Calculated properties

mBJ gives ordered Ge1.5Si1.5N4 in Imm2, #44 a computed VBM–CBM gap of 3.40 eV.
RPBE gives TiMo3N4 in P2/m (on the lattice of HfMo3N4) a computed VBM–CBM gap of 0.00 eV.
HSE06@PBE gives ordered Zn2Ge0.5Si0.5O4 in P3m1, #156 a computed VBM–CBM gap of 3.83 eV.
GW (G0W0@PBE) predicts that t-HfO2 has a computed VBM–CBM gap of 6.35 eV. Experiment gives HfO2 (monoclinic, P21/c) a band gap of 5.7 eV.
LDA predicts that MoSeTe in P-6m2, #187 has a computed VBM–CBM gap of 0.57 eV.
PBEsol predicts that VSnS4 in Cmmm, #65 (P = 3 GPa) has a computed VBM–CBM gap of 0.00 eV.
PBE0 predicts that rutile TiO2 in P42/mnm (+2.25% biaxial strain in the (001) plane) has a computed VBM–CBM gap of 4.06 eV. Measurements on unstrained TiO2 (rutile, P42/mnm) find a band gap of 3.06 eV (direct).
LDA predicts that NaLaSn2O6 in Fm-3m, #225 has a computed VBM–CBM gap of 2.08 eV.
r²SCAN predicts that an atomically thin sheet of NiCl2 has a computed VBM–CBM gap of 2.41 eV.
HSE06@PBE predicts that beta-quartz SiO2 has a computed VBM–CBM gap of 7.53 eV. When SiO2 (quartz, P3121) is measured, the band gap is 9.0 eV (approximate).
revPBE gives TiNbGe2Si2 in F222 (-1% uniaxial strain along [010]) a computed VBM–CBM gap of 0.00 eV.
PBE predicts that CdHF in F-43m, #216 has a computed VBM–CBM gap of 2.23 eV.
LDA gives an atomically thin sheet of ordered In0.5Ga0.5Te a computed VBM–CBM gap of 1.36 eV.
PBEsol predicts that Hf3As2S3 in P-62m, #189 has a computed VBM–CBM gap of 0.00 eV.
PW91 predicts that wurtzite CdS in P63mc (+3% biaxial strain in the (0001) plane, other dimensions held) has a computed VBM–CBM gap of 0.92 eV. Experimentally, unstrained CdS (P63mc) has a band gap of 2.4 eV (295 K).
PW91 predicts that 1T-MoTe2 (P = 1 GPa) has a computed VBM–CBM gap of 0.00 eV. When MoTe2 (2H hexagonal, P63/mmc) at ambient pressure is measured, the band gap is 0.83 eV.